crystal  symmetry  system  method  remark  result  experiment
Pt8Cu  I4/mmm  -  r2SCAN meta-GGA  -  bulk modulus K 261 GPa  -
α-Sn$_4$Ir  -  -  r2SCAN meta-GGA  -  bulk modulus K 90 GPa  -
tetragonal NbTiSb  P4/nmm  -  HSE06 hybrid DFT  -  average DOS within approximately ±0.2 eV of the Fermi level 0.347 states/eV per atom; VRH shear modulus G 90.42 GPa; Young's modulus (Voigt–Reuss–Hill average) 226.8 GPa; energy relative to the I4mm phase 20.32 meV atom⁻¹; Poisson's ratio from the Hill-averaged bulk and shear moduli 0.254; polycrystalline longitudinal elastic wave velocity v$_l$ 5.881 km s⁻¹  -
rhombohedral ordered In$_{0.8}$Ga$_{0.2}$Sb  R-3m  under 2 GPa pressure  DFT (PBEsol)  -  average DOS within approximately ±0.2 eV of the Fermi level 0.551 states/eV per atom  -
tetragonal Ni$_5$Fe$_2$Cr  I4/mmm  -  r2SCAN meta-GGA  doubtful: it relaxed to a cell whose proportions differ from the given one's by over 8%  E$_{form}$ 0.03 eV per atom  -
Ga5InP4Sb2  Pmm2  -  PET-OMat-S (machine-learned potential)  without LO-TO splitting  maximum zone-center phonon frequency (no LO-TO splitting) 354 cm-1  -
Ti5Al2C3  R-3m  -1% uniaxial strain along [11-20]  PET-OMAD-S (machine-learned potential)  -  E$_{strain}$ 1.107 meV atom⁻¹; tension-positive uniaxial stress -2.739 GPa  -
triclinic SnHg$_2$GeSb$_3$P  P1  -  PET-MAD-S 1.6 (machine-learned potential)  -  E$_{form}$ 0.06 eV per atom  -
Fe8GaP4  I4/m  -  MACE-MPA-0 (machine-learned potential)  without LO-TO splitting  maximum zone-center phonon frequency (no LO-TO splitting) 355 cm-1  -
rhombohedral Ga$_3$In$_2$As$_4$Sb  R3m  -  PET-OMat-S (machine-learned potential)  -  single-crystal elastic constant C44 24.79 GPa; Poisson's ratio from the Hill-averaged bulk and shear moduli 0.266; theoretical Vickers hardness (H$_v$, empirical model) 4.184 GPa; polycrystalline longitudinal elastic wave velocity v$_l$ 4.087 km s⁻¹; transverse wave speed c$_T$ in a polycrystalline solid 2.307 km s⁻¹; Debye temperature from elastic constants 253.3 K  -
hexagonal GaTlHf$_4$N$_2$  P-6m2  -  DFT (PBEsol)  -  volume 15.8 Å3/atom  -
orthorhombic PtPd$_3$Mo$_4$  Fmm2  -  r2SCAN meta-GGA  -  ρ 12.38 g/cc; mean distance to the closest neighbouring atom 2.723 Å; unit-cell edge length a 5.449 Å; unit cell dimension b 8.930 Å; unit-cell edge length c 9.905 Å; mean distance d$_{avg}$ of the 12 nearest atoms from the Mo site 2.773 Å  -
rhombohedral Mo$_3$Te$_4$  R-3  under uniaxial strain of +2% in the [0001] direction  r2SCAN meta-GGA  -  volume 26.6 Å3/atom  unstrained Mo3Te4 (R-3): volume 24.94 Å³/atom (293 K, diffraction)
Cu2SiSe3  Cc  -  DFT (PBEsol)  -  volume 20.2 Å3/atom  -
tetragonal Cr$_8$Nb  I4/mmm  -  TM  doubtful: it includes the strain energy of another functional's geometry  E$_{form}$ 0.10 eV per atom  -
hexagonal Co$_6$MnV  P-6m2  -  HISS  -  average DOS within approximately ±0.2 eV of the Fermi level 0.479 states/eV per atom  -